{"formula": "trigonal tellurium", "expt.": "band gap = 0.33 eV (hexagonal)", "xc": "GW (G₀W₀@PBE)", "calculated smallest direct gap [eV]": 0.439}
{"formula": "AlCuGeSe4", "sg": "I-4", "case": "biaxially strained by -1% in the (100) plane", "xc": "rev-vdW-DF2", "calculated smallest direct gap [eV]": 0.985}
{"formula": "ordered Ga0.75Al0.25N", "sg": "P3m1", "case": "+0.8% axial strain in the [0001] direction", "expt.": "Ga0.75Al0.25N (alloy, P63mc): band gap = 3.95 eV (film, 106 nm, 300 K, spectroscopic ellipsometry)", "xc": "GW (G₀W₀@PBEsol)", "calculated smallest direct gap [eV]": 3.535}
{"formula": "InPS4", "sg": "I-4", "expt.": "band gap = 3.44 eV", "xc": "HSE03", "calculated smallest direct gap [eV]": 3.352}
{"formula": "LaH3O3", "sg": "P63", "xc": "B3LYP", "calculated smallest direct gap [eV]": 6.191}
{"formula": "ZrS2", "case": "sheet", "xc": "rSCAN", "calculated smallest direct gap [eV]": 1.986}
{"formula": "Ba2O6TiZr", "sg": "P4/mmm", "xc": "PBEsol", "calculated smallest direct gap [eV]": 2.348}
{"formula": "Al2BaO6Ti", "sg": "R32", "xc": "PBE", "calculated smallest direct gap [eV]": 1.669}